Calculated properties

## HgAs2O6 (P-31m)
r2SCAN+rVV10 results
lowest optical phonon frequency at Γ (imaginary shown as negative): 104.4 cm⁻¹

## FeCoPt (Imm2)
PBEsol results
lattice constant a: 2.640 Å
b: 3.557 Å
unit-cell parameter c: 7.950 Å
mass density: 13.79 g/cm^3
average nearest-neighbor distance ⟨dNN⟩: 2.550 Å

## WTi3Si2Ge2 (Pm), -1.2% biaxial strain in the (001) plane
PET-OMat-S (machine-learned potential) results
energy relative to the unstrained structure: 3.363 meV per atom
mean biaxial stress (tension positive): -2.996 GPa

## YMnBi2 (I4/mmm), +4.5% biaxial strain in the (100) plane, other dimensions held
PBE results
magnetic moment per atom: 1.02 μ_B/atom

## In2AlGaO6 (R3), +0.8% biaxial strain in the (0001) plane
PBEsol results
cell volume per atom: 11.0 A^3/atom

## CsInHf2O6 (P4/mmm), at 6 GPa
HSE06@PBE results
computed bandgap: 1.43 eV

## orthorhombic SrRuO3, -1.2% biaxial strain in the (100) plane
r²SCAN results
lattice constant a: 5.613 Å
b: 7.756 Å
unit-cell parameter c: 5.500 Å
mass density: 6.565 g/cm^3
average nearest-neighbor distance ⟨dNN⟩: 2.079 Å
shortest Ru–X distance (X in the first shell): 1.962 Å
lab value: SrRuO3 (orthorhombic GdFeO3-type perovskite, Pnma): a = 5.53, b = 5.57, c = 7.85 Å (300 K, Pbnm setting, on the paper's own axes); unstrained SrRuO3 (orthorhombic perovskite, Pnma): density = 6518 kg/m³, or 6.518 g/cm³

## ζ-Nb4C3, -1.5% uniaxial strain along [11-20]
PBEsol results
remark: doubtful: the cells may differ in a second way, such as a distortion that only some of them made, so their differences needn't come from the stated change
DOS near EF (about ±0.2 eV): 0.337 states/eV per atom
energy relative to the unstrained structure: 1.916 meV per atom
stress along the uniaxial loading direction (positive for tension): -5.678 GPa

## InP, +2% uniaxial strain along [111], other dimensions held
PBEsol results
remark: without LO-TO splitting
ω_max(Γ): 289 cm⁻¹
lab value: unstrained InP (zinc blende (B3), F-43m): highest zone-centre phonon = 306.9 cm⁻¹ (confocal micro-Raman)

## NaCuSe (P4/nmm), -1.2% uniaxial strain along [110]
PET-MAD-S 1.6 (machine-learned potential) results
cell volume per atom: 18.5 A^3/atom
lab value: unstrained NaCuSe (P4/nmm): volume = 19.11 Å³/atom (diffraction)

## BaSc2HfO6 (R32)
PBE+U+D3(BJ)-ATM results
remark: without LO-TO splitting
ω_max(Γ): 716 cm⁻¹

## Mg4Sn3SiP8 (P3m1)
PBE results
mass density: 3.069 g/cm^3
average nearest-neighbor distance ⟨dNN⟩: 2.419 Å
lattice constant a: 8.204 Å
unit-cell parameter c: 6.768 Å
mean radius of the first coordination shell around the phosphorus site: 2.468 Å

## B2 NiMn, at 5 GPa
rSCAN results
magnetic moment per atom: 2.30 μ_B/atom

## GeSi2O6 (C222), -2.25% uniaxial strain along [001], other dimensions held
PBEsol results
energy relative to the unstrained structure: 4.048 meV per atom
stress along the uniaxial loading direction (positive for tension): -3.790 GPa

## B20 NiSi (P2_13)
PBEsol results
lattice constant a: 4.469 Å
mass density: 6.459 g/cm^3
average nearest-neighbor distance ⟨dNN⟩: 2.342 Å
shortest Ni–X distance (X in the first shell): 2.342 Å
longest Ni–X distance (X = first-shell neighbor): 2.421 Å
lab value: NiSi (Pnma): density = 5.99 g/cm³

## In6GaP7 (R3m)
SevenNet-0 (machine-learned potential) results
lowest optical phonon frequency at Γ (imaginary shown as negative): 31.87 cm⁻¹

## ZnCdSeTe (P3m1)
GW (G0W0@PBE) results
computed direct band gap: 1.450 eV

## Sn2SO, free-standing 2D crystal, +1% biaxial strain in its plane
RPBE results
remark: doubtful
electron affinity χ: 3.39 eV

## Hg2Cd3S4Se (R3m)
PET-MAD-S 1.6 (machine-learned potential) results
E_f: -0.58 eV/atom

## GeZn5O6 (P3m1)
PBE results
effective mass of electrons: 0.19 m_e

## SnSi2Ge3 (Imm2)
SevenNet-l3i5 (machine-learned potential) results
cell volume per atom: 24.0 A^3/atom

## TaMo3S5Te3 (Pm)
MS2 results
DOS near EF (about ±0.4 eV): 0.306 states/eV per atom

## ZrW2N3 (P-3m1)
WC results
DOS near EF (about ±0.2 eV): 0.431 states/eV per atom

## Ho5Mn3Co18B4 (P6/mmm)
PBE results
cell volume per atom: 12.6 A^3/atom